DFT results

crystal & symmetry & case & method & remark & highest zone-center phonon frequency [cm⁻¹] & expt. \\
\hline
tetragonal TaRhCo$_2$ & No. 123 & - & DFT-PBEsol & without LO-TO splitting & 258 & - \\
tetragonal HfCu$_2$Al & No. 99 & lattice fixed to that of TiCu$_2$Al & PET-OMat-S (machine-learned potential) & without LO-TO splitting & 316 & - \\
PbCl$_2$ & - & 2D sheet, both in-plane lattice constants changed by +3% & DFT-PBEsol & without LO-TO splitting & 171 & - \\
hexagonal TiReSi & No. 189 & +3% strain applied along the [0001] axis & DFT-PBE & without LO-TO splitting & 464 & - \\
hexagonal Co$_6$AgNi & No. 187 & - & PET-OMat-S (machine-learned potential) & without LO-TO splitting & 279 & - \\
GeSi5 & Imm2 & +3% uniaxial strain along [001] & GFN1-xTB (tight binding) & without LO-TO splitting & 431 & - \\
rock-salt ScBi & Fm-3m & - & DFT-PBEsol & without LO-TO splitting & 197 & - \\
orthorhombic YPb$_2$TaO$_6$ & No. 38 & +3% strain applied along the [010] axis & PET-OMAD-S (machine-learned potential) & without LO-TO splitting & 775 & - \\
orthorhombic CaCl$_2$ & No. 58 & - & DFT-PBEsol & without LO-TO splitting & 246 & - \\
ZnSnN2 & R3m & - & PET-MAD-S 1.6 (machine-learned potential) & without LO-TO splitting & 659 & - \\
zinc blende HgSe & No. 216 & (111) in-plane biaxial strain of +1.2% & DFT-r2SCAN & without LO-TO splitting & 113 & unstrained HgSe (F-43m): highest zone-centre phonon 132 cm⁻¹ (far-infrared reflectivity) \\
1T-TiSe$_2$ & - & (0001) in-plane biaxial strain of -3.6% & PBE+D3(BJ) & without LO-TO splitting & 329 & - \\
trigonal Ga$_2$AlAs$_3$ & No. 156 & - & PET-MAD-S 1.6 (machine-learned potential) & without LO-TO splitting & 367 & - \\
LiAgO & I4/mmm & - & PBE+D3 & without LO-TO splitting & 689 & - \\
PtAsF & - & sheet, +1.5% uniaxial strain in its plane, at right angles to a shortest lattice vector & DFT (LDA) & without LO-TO splitting & 347 & - \\
tetragonal PtCuAl$_2$ & No. 99 & - & PET-OMat-S (machine-learned potential) & without LO-TO splitting & 311 & - \\
rhombohedral MgSiO$_3$ & No. 161 & -3% strain applied along the [0001] axis & DFT-PBE & without LO-TO splitting & 834 & unstrained MgSiO3 (R-3): highest zone-centre phonon 802 cm⁻¹ (powder, 293 K, Raman spectroscopy) \\
monoclinic ordered Si$_{0.5}$Ge$_{2.5}$P$_4$ & No. 6 & - & MACE-MPA-0 (machine-learned potential) & without LO-TO splitting & 452 & - \\
orthorhombic FeCoPtNi & No. 47 & - & EAM (force field) & without LO-TO splitting & 278 & - \\
HfZrSi2O8 & C222 & - & DFT-r2SCAN & without LO-TO splitting & 905 & HfZrSi2O8 (alloy, I41/amd): highest zone-centre phonon 1014 cm⁻¹ (Raman spectroscopy) \\
ZrRuN2 & R-3m & +1.5% uniaxial strain along [11-20] & DFT-PBEsol & without LO-TO splitting & 604 & - \\
monoclinic As$_2$Te$_3$ & No. 12 & - & SevenNet-l3i5+D3(BJ) (machine-learned potential) & without LO-TO splitting & 184 & highest zone-centre phonon 200 cm⁻¹ (alpha, monoclinic, powder, 300 K, Raman spectroscopy) \\
Sb2AlP2As & P3m1 & - & DFT-PBE & without LO-TO splitting & 482 & - \\
trigonal Ta$_2$W$_3$CN$_4$ & No. 156 & - & PET-OMat-S (machine-learned potential) & without LO-TO splitting & 699 & - \\